As measured, HfSiO4 (I41/amd) has a formation enthalpy of -2050 kJ/mol (powder, 298 K, drop solution calorimetry). We ran WC on HfSiO4 [#22] (remark: doubtful: it includes the strain energy of another functional's geometry) and found that its energy of formation is -2.96 eV per atom.